We ran rev-vdW-DF2 on orthorhombic hafnium platinum silicide HfPtSi2 (space group Pmn2_1, No. 31) ((001)-plane biaxial strain: -1.2%) and found that its electronic DOS in a window of about ±0.2 eV centered on the Fermi energy is 0.296 states/eV per atom.

In the lab, Au (Fm-3m) shows a shear modulus of 27 GPa, a Young's modulus of 79 GPa, a C11 of 192.3 GPa (fcc, 300 K) and a C12 of 157 GPa (fcc). We ran optB88-vdW on face-centered cubic Au and found that its electronic DOS in a window of about ±0.2 eV centered on the Fermi energy is 0.293 states/eV per atom, its mean carrier speed at the Fermi energy is 13.23 10⁵ m/s, its G_VRH is 18.47 GPa, its E_Hill is 53.17 GPa, its elastic tensor component C11 is 160.1 GPa and its elastic tensor component C12 is 139.6 GPa.